First-principles data

ScPd2Mg2 in P-3m1
functional: PET-OMAD-S (machine-learned potential)
remark: without LO-TO splitting
highest Γ-point phonon frequency: 272 cm^-1

Hf-Zr-Ru-Zn compound HfZrRuZn in I4/mmm
functional: r2SCAN
remark: without LO-TO splitting
highest Γ-point phonon frequency: 231 cm^-1

Zr2As (zirconium arsenide) in I4/mmm
functional: r2SCAN
remark: without LO-TO splitting
highest Γ-point phonon frequency: 280 cm^-1

ordered Cd0.4Zn0.6O in I-4m2
functional: r2SCAN
remark: without LO-TO splitting
highest Γ-point phonon frequency: 530 cm^-1

CdPSe3 in R-3
functional: LDA
remark: without LO-TO splitting
highest Γ-point phonon frequency: 455 cm^-1

ZnO (zinc monoxide) in P3m1, +2.4% equibiaxial strain in (0001)
functional: r2SCAN
remark: without LO-TO splitting
highest Γ-point phonon frequency: 540 cm^-1
experiment: ZnO (P63mc): highest zone-centre phonon = 552 cm⁻¹ (the silent B1 mode, at 10 K, by inelastic neutron scattering, on a single crystal)

ordered Si0.125Ge0.875 in P-4m2, uniaxial strain ∥ [110]: -3%, transverse dimensions constant
functional: HSE06
remark: without LO-TO splitting
highest Γ-point phonon frequency: 417 cm^-1

spinel MgV2O4 in Fd-3m, -0.8% uniaxial strain along [001]
functional: SevenNet-0 (machine-learned potential)
remark: not the ground state; without LO-TO splitting
highest Γ-point phonon frequency: 587 cm^-1

Mn3Co4Ge2 (manganese cobalt germanide) in P-3m1
functional: r2SCAN
remark: without LO-TO splitting
highest Γ-point phonon frequency: 294 cm^-1

LaCoAs (lanthanum cobalt arsenide) in I41md
functional: PBEsol
remark: without LO-TO splitting
highest Γ-point phonon frequency: 263 cm^-1

Mo-Ru compound MoRu7 in P-6m2
functional: SevenNet-0 (machine-learned potential)
remark: without LO-TO splitting
highest Γ-point phonon frequency: 247 cm^-1

Zr-Mo-Ru compound Zr3MoRu2 in P4/mmm
functional: PET-OMAD-S (machine-learned potential)
remark: without LO-TO splitting
highest Γ-point phonon frequency: 264 cm^-1

L10 AuCu in P4/mmm, -2% uniaxial strain along [100]
functional: PET-OMAD-S (machine-learned potential)
remark: without LO-TO splitting
highest Γ-point phonon frequency: 198 cm^-1

TlBa2O3Br in P4/nmm
functional: r²SCAN+D3(BJ)
remark: without LO-TO splitting
highest Γ-point phonon frequency: 552 cm^-1

AgScSSe in R3m
functional: SevenNet-l3i5 (machine-learned potential)
remark: without LO-TO splitting
highest Γ-point phonon frequency: 321 cm^-1

Li-Hf-Pt-Tl compound LiHfPtTl in F-43m
functional: PET-OMAD-S (machine-learned potential)
remark: without LO-TO splitting
highest Γ-point phonon frequency: 356 cm^-1